Calculated properties

Cu<sub>3</sub>TaTe<sub>4</sub> (copper tantalum telluride) (P-43m, #215), substitutional antimony impurity at the tellurium site by r2SCAN+rVV10 with HSE06 band edges => (-/0) charge transition level above the VBM 0.27 eV, (-/0) charge transition level below the CBM 1.45 eV
Ca<sub>10</sub>Si<sub>6</sub>F (I-42m, #121), (001) facet, terminated by half a layer of Si<sub>2</sub>F, with 2 Ca beneath by r²SCAN => mean tensile surface stress (τ<sub>11</sub> + τ<sub>22</sub>)/2 -0.6 N/m
cubic diamond (carbon), hydrogen at an interstitial site complexed with arsenic on a lattice site by r²SCAN (remark: As_C–H_i(+2) is lower with its parts further apart) => complex binding energy for (As<sub>C</sub>–H<sub>i</sub>)<sup>2+</sup> formed from As<sub>C</sub><sup>+</sup> + H<sub>i</sub><sup>+</sup> (positive means attraction) -1.19 eV
Ag<sub>3</sub>InGa<sub>2</sub>Se<sub>6</sub> (I-4, #82), (105) facet, Ag-terminated, with Se beneath, from the bulk band edges by r2SCAN+rVV10 => E<sub>vac</sub> − E<sub>VBM</sub> 5.6 eV
CaPdCl<sub>6</sub> (P-31c, #163) by r2SCAN+rVV10 => formation energy relative to the convex hull 0.0 meV/atom, E<sub>coh</sub> per atom 3.23 eV atom⁻¹, calculated density 2.88 g/cm3
SbP<sub>5</sub>O<sub>14</sub> (Pnma, #62), substitutional tin impurity at the antimony site by r2SCAN with HSE06 band edges => unpaired electron count at charge +1 0.00, unpaired electron count at charge 0 1, unpaired electron count at charge -1 0.00
theta-alumina, substitutional magnesium impurity at the aluminum site complexed with a substitutional magnesium impurity at the aluminum site by HSE => complex binding energy for Fermi energy at the valence band edge (positive means attraction) 0.13 eV, complex binding energy for Fermi energy at mid-gap (positive means attraction) -0.58 eV, complex binding energy for Fermi energy at the conduction band edge (positive means attraction) -0.58 eV, complex binding energy for neutral defects (positive means attraction) -0.01 eV
Sr<sub>3</sub>Zr<sub>2</sub>O<sub>7</sub> (I4/mmm, #139), (001) facet, O-terminated, with Sr beneath, from the bulk band edges by HSE => E<sub>vac</sub> − E<sub>VBM</sub> 5.2 eV
Bi<sub>14</sub>MoO<sub>24</sub> (P1, #1), (1-11) facet, BiO-terminated, with Bi<sub>2</sub>O<sub>3</sub> beneath, from the bulk band edges by HSE => EA 2.1 eV
RhF<sub>3</sub> (rhodium trifluoride) (R-3c, #167), substitutional erbium impurity at the rhodium site, growth conditions giving the lowest defect formation energy by r2SCAN with HSE06 band edges => energy of formation for net charge 0 with the electron chemical potential at the VBM 0.98 eV
Ba<sub>3</sub>Ti<sub>2</sub>O<sub>7</sub> (Fmm2, #42), (010) facet, BaO-terminated, with TiO<sub>2</sub> beneath by r²SCAN => surface energy 0.4 J/m2
scheelite-type zirconium silicate, (101) facet, O-terminated, with Si, O, O and ZrO beneath by r²SCAN => E − E<sub>VBM</sub> of occupied surface states 0.66 eV, mean tensile surface stress (τ<sub>11</sub> + τ<sub>22</sub>)/2 -1.5 N/m
ceria (CeO<sub>2</sub>), (111) facet, O-terminated, with Ce beneath, from the bulk band edges by r²SCAN => E<sub>vac</sub> − E<sub>VBM</sub> 6.6 eV [observed: CeO2 (Fm-3m): ionisation energy = 7.7 eV (film, (111) face, photoelectron spectroscopy)]
zircon-type scandium phosphate, oxygen interstitial by HSE => (0/+) charge transition level above the VBM 1.03 eV, (0/+) charge transition level below the CBM 5.66 eV, (2-/0) charge transition level above the VBM 3.62 eV, (2-/0) charge transition level below the CBM 3.08 eV
GaAl2N3 (Cm), O on N's site, site 2a at 0.18 0 0.48, in the growth that favours it most by r2SCAN with HSE06 band edges (remark: further charges may be stable) => E<sub>form</sub> (E<sub>F</sub> at midgap) 0.41 eV
zinc-blende AlP (F-43m) by r²SCAN => atomic volume 21 Å³/atom